{"compound": "lithium aluminate (001) surface", "space_group": "#92", "system": "film thickness 6.3 Å", "method": "MACE-MPA-0 (machine-learned potential)", "surface energy per unit area [J m-2]": 1.51}
{"compound": "AlIn2N4Sc", "space_group": "#10", "method": "MACE-MPA-0 (machine-learned potential)", "formation enthalpy [eV/atom]": -0.57}
{"compound": "GeS2Sn", "space_group": "#26", "method": "rev-vdW-DF2", "computed energy band gap [eV]": 1.04}
{"compound": "NaCl-type indium arsenide", "method": "PBE", "average volume per atom [Å³ per atom]": 23.6, "experiment": "InAs (F-43m): volume = 27.79 Å³/atom (diffraction)"}
{"compound": "O6SnSr2Ti (100) surface", "space_group": "#87", "system": "film thickness 5.5 Å", "method": "LDA", "computed minimum direct energy gap [eV]": 3.222}
{"compound": "rock-salt titanium nitride (110) surface", "system": "film thickness 10.5 Å", "method": "PBE", "E_vac − EF [eV]": 3.15, "experiment": "TiN (Fm-3m): work function = 3.75 eV"}
{"compound": "Ge4SSe3", "space_group": "#26", "system": "two-dimensional structure, number of layers: 1", "method": "HSE06@PBE", "computed energy band gap [eV]": 1.67, "experiment": "GeS0.25Se0.75 (alloy, Pnma): band gap = 1.27 eV (nanostructure, diffuse reflectance)"}
{"compound": "CuInO2", "space_group": "P3m1", "system": "(11-20) surface, 5.1 Å film", "method": "PBEsol", "D(E) averaged from about 0.2 eV below to about 0.2 eV above EF [states/eV per atom]": 0.569}
{"compound": "CoMnSi", "space_group": "#62", "method": "r2SCAN", "net magnetic moment μ [μB per atom]": 1.23}
{"compound": "Al", "space_group": "Fm-3m", "method": "PBE+D3(BJ)", "D(E) averaged from about 0.2 eV below to about 0.2 eV above EF [states/eV per atom]": 0.398, "average electron speed at the Fermi level [10⁵ m/s]": 14.26}
{"compound": "cubic lithium bismuthide", "space_group": "#225", "method": "r²SCAN+D4", "computed width of the largest electronic gap close to EF [eV]": 0.830, "computed gap between the highest occupied and lowest unoccupied levels [eV]": 0.830, "experiment": "band gap = 0.7 eV (thermal gap)"}
{"compound": "C2As2Te", "space_group": "P-3m1", "system": "sheet, 2 layers", "method": "r²SCAN+D3(BJ)", "D(E) averaged from about 0.2 eV below to about 0.2 eV above EF [states/eV per atom]": 0.203}
{"compound": "CoFe3NiPt (11-20) surface", "space_group": "#156", "system": "film thickness 7.9 Å", "method": "LDA", "surface energy per unit area [J m-2]": 2.62}
{"compound": "LaLiOS", "space_group": "P4/nmm", "system": "Hf substituting for La, 25% Hf", "method": "PBE0", "computed width of the largest electronic gap close to EF [eV]": 2.860, "computed gap between the highest occupied and lowest unoccupied levels [eV]": 0.000}
{"compound": "GaBSb2", "space_group": "R3m", "system": "Se substituting for Sb (next to 3 B and 1 Ga), 1 in 14", "method": "PBEsol", "lattice parameter along the a axis [Å]": 4.007, "cell length c [Å]": 19.80, "average bond length at the dopant site (4 nearest neighbors) [Å]": 2.603, "relative variation of the volume per atom [%]": 0.460}
{"compound": "CaFe2O12Si4", "space_group": "#5", "system": "O-site F (site 5 of 6), 1 of 24 replaced", "method": "r2SCAN", "remark": "not the ground state", "lattice parameter along the a axis [Å]": 9.711, "unit-cell parameter b [Å]": 8.834, "cell length c [Å]": 5.295, "average distance from the impurity site to its closest neighbour [Å]": 1.634, "relative variation of the volume per atom [%]": 1.057}
{"compound": "platinum disulfide", "space_group": "#164", "system": "S-site Cl, (0001)-oriented, in-plane biaxial strain of -0.8%, 1 of 18 sites doped", "method": "HSE06", "computed width of the largest electronic gap close to EF [eV]": 0.394, "computed gap between the highest occupied and lowest unoccupied levels [eV]": 0.000, "experiment": "undoped PtS2 (P-3m1): band gap = 0.95 eV"}
{"compound": "BiSbSeTe2", "space_group": "#10", "system": "two-dimensional structure, 2-layer-thick film", "method": "r²SCAN+D3(BJ)", "computed minimum direct energy gap [eV]": 0.703}
{"compound": "α-germanium telluride (11-20) surface", "space_group": "#160", "system": "film thickness 10.4 Å", "method": "SCAN", "computed energy band gap [eV]": 0.52, "experiment": "bulk GeTe (R3m): optical gap = 0.8 eV (crystalline, approximate absorption edge, probably Burstein-shifted above the true gap)"}
{"compound": "CuAl2-type CrSb2", "space_group": "I4/mcm", "method": "PBEsol", "lattice parameter along the a axis [Å]": 6.415, "cell length c [Å]": 5.659}
{"compound": "tetragonal LaC2", "space_group": "I4/mmm", "system": "neutral C vacancy, 24-atom cell", "method": "PBE", "average outward displacement of the defect's nearest neighbors [Å]": -0.296, "largest host-atom relaxation distance [Å]": 0.296}
{"compound": "NbW3S2Se6", "space_group": "P3m1", "system": "neutral W vacancy (site 1 of 3), 36-atom cell", "method": "r²SCAN+D3(BJ)", "average outward displacement of the defect's nearest neighbors [Å]": 0.006, "largest host-atom relaxation distance [Å]": 0.053}
{"compound": "hexagonal zinc telluride (10-10) surface", "space_group": "#186", "system": "film thickness 14.8 Å", "method": "PBE", "ionization potential [eV]": 4.88, "experiment": "ZnTe (F-43m): ionisation energy = 5.79 eV"}
{"compound": "FePtSi2", "space_group": "P21", "method": "PET-OMat-S (machine-learned potential)", "incompressibility [GPa]": 197}
{"compound": "KHg2", "space_group": "Imma", "system": "neutral Hg vacancy, 24-atom cell, K-rich", "method": "PBEsol", "formation energy [eV]": 0.11}
{"compound": "AlGa2O6Sc", "space_group": "#146", "method": "MACE-MPA-0 (machine-learned potential)", "Hill-averaged shear modulus GH [GPa]": 85.08, "Hill-averaged Young's modulus [GPa]": 222.3, "elastic constant C11 [GPa]": 336.0, "elastic constant C12 [GPa]": 155.5, "elastic constant C13 [GPa]": 113.0, "elastic constant C33 [GPa]": 296.0}
{"compound": "O6SnTi2", "space_group": "#5", "system": "neutral H in an interstitial position, 36 atoms per supercell", "method": "HSE06", "computed width of the largest electronic gap close to EF [eV]": 2.881, "computed gap between the highest occupied and lowest unoccupied levels [eV]": 1.605, "total spin magnetic moment of the cell [μB]": 1, "largest local spin magnetic moment μ_spin [μB]": 0.130}
{"compound": "CuSe2Zn", "space_group": "#160", "system": "Cu-site In, 1 of 7 replaced", "method": "SCAN", "D(E) averaged from about 0.4 eV below to about 0.4 eV above EF [states/eV per atom]": 0.423}
{"compound": "C6Ti5W (100) surface", "space_group": "#12", "system": "film thickness 19.2 Å", "method": "PBE", "remark": "doubtful: it includes the strain energy of another functional's geometry", "surface energy per unit area [J m-2]": 1.59}
{"compound": "ScAlSb2", "space_group": "R3m", "method": "PBE", "lowest zone-centre optic mode frequency (negative when imaginary) [cm^-1]": 30.96}
{"compound": "Ge2SSe", "system": "two-dimensional structure", "method": "HSE06", "remark": "doubtful: the k-points may have missed a band edge, or a crossing of bands", "electron affinity χ [eV]": 3.00}
{"compound": "monoclinic ZrO2", "space_group": "P21/c", "system": "(010) surface, 7.8 Å film", "method": "LDA", "surface energy per unit area [J m-2]": 2.78, "experiment": "ZrO2 (monoclinic, P21/c): mean surface energy = 1.9 J/m² (surface enthalpy, derived from calorimetric data)"}